We ran DFT-PBEsol on TiFe₂SrO₆ (space group R3) (remark: doubtful) and found that its electron effective mass is 4.04 m_e. We ran DFT-PBE on tetragonal Fe₂As ((001) biaxial strain, ε_∥ = +1.5%, ε_⊥ = 0) (remark: doubtful) and found that its energy relative to the unstrained cell is 3.990 meV/atom. When cubic AlLaO₃ (space group Pm3̄m) (under biaxial strain of -0.75% in the (001) plane) is calculated with PET-MAD-S 1.6 (machine-learned potential), the energy relative to the unstrained cell is 1.459 meV/atom and the mean in-plane stress, positive in tension is -2.955 GPa. When GaInAsSb (space group Pmm2) is calculated with rev-vdW-DF2 (remark: without LO-TO splitting), the highest zone-center phonon is 232 cm-1. We ran DFT-r2SCAN on HfVO4 (space group R-3m) and found that its volume is 9.7 Å³/atom. We ran DFT-r2SCAN on a 2D sheet of W₂TaS₅Se (remark: doubtful) and found that its work function is 5.88 eV. We ran PW91 on Sn2PbSi (space group P-4m2) and found that its elastic constant C44 is 24.64 GPa, its Poisson's ratio (Hill average) is 0.289, its longitudinal speed of sound in a polycrystal is 3.328 km/s, its transverse speed of sound in a polycrystal is 1.813 km/s and its elastic Debye temperature is 186.2 K. When α-LiBO₂ (-2.25% strain applied along the [001] axis) is calculated with DFT-PBEsol, the energy relative to the unstrained cell is 0.978 meV/atom and the uniaxial stress, positive in tension is -0.943 GPa. We ran SevenNet-l3i5 (machine-learned potential) on Sn₃GeO₈ (space group Pmm2) and found that its volume is 11.9 Å³/atom. We ran rev-vdW-DF2 on a 2D sheet of WSeTe and found that its lowest optical phonon at the zone centre (negative if imaginary) is 135.1 cm⁻¹. We ran rev-vdW-DF2 on PtSn₄Se₁₀ (space group P3̄m1) and found that its density of states within about 0.4 eV of the Fermi level is 0.163 states/eV per atom. We ran MACE-MPA-0 (machine-learned potential) on Zr₂SrBaO₆ (space group Amm2) (strained +2.25% in shear between [100] and [010]) and found that its energy relative to the unstrained cell is 1.728 meV/atom and its shear stress is 1.627 GPa. When InLa₃ (space group P6₃/mmc) (under biaxial strain of -3.6% in the (101̄0) plane) is calculated with vdW-DF, the volume is 33.9 Å³/atom. As measured, unstrained InLa3 (Pm-3m) has a volume of 32.88 Å³/atom (diffraction). When BiSeCl (space group Pnma) is calculated with PBE0@PBE, the theoretical smallest direct gap is 3.073 eV. When Ge₄HfSnO₈ (space group P2/m) is calculated with DFT-r2SCAN (remark: doubtful: it includes the strain energy of another functional's geometry), the formation energy is -1.86 eV/atom. When Ge3Hf3N8 (space group P-6) (-3% biaxial strain in the (0001) plane) is calculated with DFT-r2SCAN, the electron effective mass is 0.32 m_e. When HgCd₂STe₂ (space group Imm2) (-0.8% strain applied along the [001] axis) is calculated with DFT-r2SCAN, the lattice constant a is 4.524 Å, the lattice constant b is 4.526 Å, the lattice constant c is 18.68 Å, the density is 6.189 g/cm³, the mean distance to the nearest neighbour is 2.712 Å and the shortest distance from Te to its first shell of neighbours is 2.812 Å. When Pb₃C₂Ge (space group P3m1) is calculated with DFT (LDA), the volume is 20.9 Å³/atom. When FeTi₂ScO₆ (space group R3) is calculated with DFT-PBEsol, the density is 4.632 g/cm³, the mean distance to the nearest neighbour is 1.955 Å, the lattice constant a is 5.120 Å, the lattice constant c is 13.86 Å and the mean distance from the Ti site to its 6 nearest neighbours is 2.004 Å. When PbAg₂O₂ (space group C2/c) ((001) biaxial strain, ε_∥ = -4.5%, ε_⊥ = 0) is calculated with DFT-r2SCAN, the electron effective mass is 0.41 m_e. We ran PET-OMat-S (machine-learned potential) on SnMg₂GeN₄ (space group Pc) (under biaxial strain of +2% in the (001) plane) and found that its volume is 13.5 Å³/atom. We ran PET-OMAD-S (machine-learned potential) on ZnCdTe₂ (space group I4/mcm) and found that its volume is 24.7 Å³/atom. When CuCaOSe (space group Pmmm) is calculated with MACE-MPA-0 (machine-learned potential), the lowest optical phonon at the zone centre (negative if imaginary) is -167.1 cm⁻¹. We ran DFT-PBEsol on Al₃Ga₅N₈ (space group Cm) (-0.75% strain applied along the [001] axis) and found that its volume is 11.0 Å³/atom.